Crystal	Symmetry	System	Theory	Remark	Result	measured
Sb2AlP2As	Cm	-	PBE+D3(BJ)	-	ρ 4.230 g cm⁻³; ⟨d_NN⟩ 2.474 Å; lattice parameter a 17.43 Å; unit cell dimension b 3.808 Å; c 9.649 Å; β (conventional cell) 92.85 degrees	-
ZrVCN	P4/mmm	-	WC	doubtful	density of states within about 0.2 eV of the Fermi energy 0.598 states/eV per atom; mean magnitude of the group velocity on the Fermi surface 4.235 10⁵ m/s	-
CsPbI2Br	P4/mmm	-	PET-OMat-S+D3(BJ) (machine-learned potential)	-	ΔE_f -1.4 eV per atom	-
SrPbTi2O6	I4mm	-	optB88-vdW	doubtful	electron effective mass 0.72 mₑ	-
ordered Hf0.75Ti0.25S2	-	2D form	DFT (PBEsol)	-	⟨d_NN⟩ 2.479 Å; thickness between the outermost atoms 2.955 Å; lattice parameter a 3.548 Å; unit cell dimension b 12.26 Å; ⟨d_NN⟩ (S site, 3-fold coordination) 2.500 Å	-
CrW3C2N2	Fmm2	-2.4% biaxial strain in the (001) plane	r2SCAN meta-GGA	-	density of states within about 0.2 eV of the Fermi energy 0.357 states/eV per atom; total energy per atom referenced to zero strain 33.98 meV per atom; average in-plane stress (σ_xx + σ_yy)/2 (tensile > 0) -24.09 GPa	-
SnSiSSe3	-	2D form, -1.2% biaxial strain in its plane	r2SCAN meta-GGA	-	total energy per atom referenced to zero strain 3.916 meV per atom; mean in-plane 2D stress (positive = tensile) -1.371 N/m	-
PtCoSi4	R-3m	-	LAK	doubtful: it includes the strain energy of another functional's geometry	ΔE_f -0.3 eV per atom	-
NiNbPAs	Pnma	-	DFT (PBE)	-	ΔE_f -0.6 eV per atom	-
ordered Mg0.25Zn0.75O	I-42m	-	PBE0@PBE	-	calculated min. direct gap 3.836 eV	Mg0.25Zn0.75O (alloy, P63mc): band gap = 3.83 eV (film, optical absorption)
SrSnS3	R3m	-	PET-MAD-S 1.6 (machine-learned potential)	-	average volume per atom 24 Å^3/atom	-
Sc2InGaN4	P3m1	P3m1 order with 10% unlike pairs	PBE0	doubtful: it includes the strain energy of another functional's geometry	E_rel (reference: P3m1 ordering, 40% unlike pairs) -5.959 meV per atom	-
LaVO3	Pnma	-	DFT (PBEsol)	-	ρ 6.727 g cm⁻³; ⟨d_NN⟩ 2.065 Å; lattice parameter a 5.503 Å; unit cell dimension b 7.774 Å; c 5.490 Å; ⟨d_NN⟩ (V site, 6-fold coordination) 1.984 Å	a = 5.553, b = 7.845, c = 5.553 Å (orthorhombic perovskite, 300 K, diffraction, on the paper's own axes)
bromargyrite (silver bromide)	-	-	revPBE+D3(BJ)	-	hole eff. mass (directional harmonic avg.) 0.537 mₑ	hole mass = 0.79 m_e (single crystal, polaron mass; one of two values from band anisotropy, cyclotron resonance)
SrZrO3	Pnma	-2% uniaxial strain along [010]	DFT (PBEsol)	doubtful	hole eff. mass (directional harmonic avg.) 2.839 mₑ	-
VNbCSi	R3m	-1% biaxial strain in the (0001) plane	PET-OMat-S (machine-learned potential)	-	average volume per atom 13 Å^3/atom	-
InGaPAs	R3m	on the lattice of InGaPSb	PBE+D3(BJ)	-	G_Hill 31.84 GPa; Hill Young's modulus E_H 74.22 GPa; C11 82.95 GPa; C12 16.09 GPa; C13 10.74 GPa; C33 91.88 GPa	-
HfSiC2	P3m1	P3m1 order with 12% unlike pairs	HSE06@PBE	-	calculated E_g 1.5 eV	-
MgY2C2	P-6m2	-	PET-OMat-S (machine-learned potential)	-	min. optical phonon freq. at Γ (imag. as negative) 84.07 1/cm	-
LaSb2FeO6	R3	at 5 GPa	DFT (PBEsol)	-	largest on-site spin moment 3.883 μ_B	-
CoCuSi2	Pmn21	-	MS2	-	density of states within about 0.2 eV of the Fermi energy 0.370 states/eV per atom	-
GaAlS3	R32	-	HSE06@PBE	-	calculated E_g 2.2 eV	-
Co11Pd3	P3m1	-	DFT (PBEsol)	-	ΔE_f 0.1 eV per atom	-
HfTiSi4	Amm2	+2% uniaxial strain along [001]	DFT (PBEsol)	-	density of states within about 0.2 eV of the Fermi energy 0.225 states/eV per atom; total energy per atom referenced to zero strain 3.004 meV per atom; uniaxial tensile stress (negative in compression) 3.092 GPa	-